Simulation summary

| compound | symmetry | system | functional | remark | result | experiment |
|---|---|---|---|---|---|---|
| P2Te3 | Pnma | - | PBE+D3(BJ) | - | volume 25.5 Å³ per atom | - |
| rhombohedral Ga₃ScO₆ | R32, no. 155 | - | DFT (PBEsol) | - | total energy minus that of the R3 configuration in which 50% of pairs are unlike 0.533 meV atom⁻¹ | - |
| orthorhombic MnFeCoNi | Pmm2, no. 25 | +0.8% (001) biaxial strain | DFT (PBEsol) | - | magnetization M 0.91 μB per atom | unstrained MnFeCoNi (fcc, Fm-3m): saturation moment per atom 0.19 μB (as-cast, not at 0 K) |
| cubic ZrPtSn | F4̄3m, no. 216 | - | DFT (PBE) | - | theoretical electronic band gap 0.94 eV | - |
| rhombohedral LaSb₅O₁₂ | R3̄m, no. 166 | -1.2% (0001) biaxial strain | HSEsol | - | theoretical electronic band gap 4.46 eV | - |
| MgF2 | Pa-3 | - | HSE06@PBE | - | theoretical smallest direct gap 8.996 eV | MgF2 (P42/mnm): band gap 12.4 eV (reflectance) |
| TiSi | Cmmm | started as Amm2 | MACE-MPA-0 (machine-learned potential) | - | heat of formation -0.54 eV/atom | TiSi (Pnma): formation enthalpy -159 kJ/mol, or -0.824 eV/atom |
| monoclinic CoCd₃O₄ | Pm, no. 6 | - | DFT-LDA | doubtful: it includes the strain energy of another functional's geometry | heat of formation -1.09 eV/atom | - |
| rhombohedral Bi₂STe₂ | R3m, no. 160 | - | DFT-LDA | - | volume 29.8 Å³ per atom | Bi2STe2 (R-3m): volume 32.29 Å³/atom (diffraction) |
| hexagonal TiReSe₄ | P6̄m2, no. 187 | - | PBE+D3(BJ) | - | volume 20.2 Å³ per atom | - |
| double perovskite CrMn₂SbO₆ | - | - | PBE+U | - | magnetization M 0.00 μB per atom | - |
| hexagonal Zr₂Nb₃N₅ | P6̄m2, no. 187 | at the lattice parameters of Ti₂Nb₃N₅ | DFT (PBE) | - | N(E) within ~0.2 eV of EF 0.304 states/eV per atom | - |
| rhombohedral ordered AlP₀.₅As₀.₅ | R3m, no. 160 | +1% strain along [0001], no Poisson relaxation | GW (G0W0@PBE) | - | theoretical electronic band gap 2.03 eV | - |
| trigonal niobium disulfide (NbS₂) | P3̄m1, no. 164 | - | MS2 | - | N(E) within ~0.2 eV of EF 0.528 states/eV per atom; Fermi velocity averaged over the Fermi surface 4.945 10⁵ m/s | - |
| cubic Pb₂HfSnO₆ | Fm3̄m, no. 225 | - | DFT (PBEsol) | - | heat of formation -2.07 eV/atom | - |
| tetragonal Cs₂FBr | P4/mbm, no. 127 | - | DFT (PBEsol) | - | heat of formation -2.24 eV/atom | - |